Calculated properties

mBJ gives SnSr$_{2}$S$_{4}$ (#40) ((010)-plane biaxial strain: -2.4%) a theoretical E$_{g}$ of 3.48 eV.
PBE0 gives rocksalt PbTe (#225) (ε$_{biax}$ = +2% in the (001) plane, all other strains zero) a theoretical E$_{g}$ of 1.78 eV. Experimentally, unstrained PbTe (rock-salt, Fm-3m) has a band gap of 0.3 eV.
PET-OMAD-S (machine-learned potential) gives PdWSi (#8) an average volume per atom of 14.3 A^3/atom.
PBEsol gives Al$_{2}$In$_{4}$N$_{5}$P (#8) ((001)-plane biaxial strain: +2.4%) an average volume per atom of 15.5 A^3/atom.
Stillinger-Weber (force field) predicts that ordered Hg$_{0.8}$Zn$_{0.2}$S (#160) has a VRH shear modulus G of 26.22 GPa, a polycrystalline Young's modulus (Hill) of 70.63 GPa, an elastic modulus C$_{11}$ of 115.4 GPa, an elastic modulus C$_{12}$ of 58.34 GPa, an elastic modulus C$_{13}$ of 55.91 GPa and an elastic modulus C$_{33}$ of 119.9 GPa.
PBE predicts that In$_{2}$O$_{3}$ (#62) has an average volume per atom of 12.8 A^3/atom. In experiments on In2O3 (R-3c), the volume is 12.61 Å³/atom (diffraction).
r2SCAN predicts that TaNbCN (P4/mmm) has a heat of formation of -0.89 eV/atom.
PBE+D3(BJ) gives ordered AlSe$_{0.75}$S$_{0.25}$ (#156) a minimum optical phonon frequency ω$_{min}$ at the Γ point (imaginary modes negative) of 21.93 1/cm and a mean high-frequency relative permittivity of 6.547.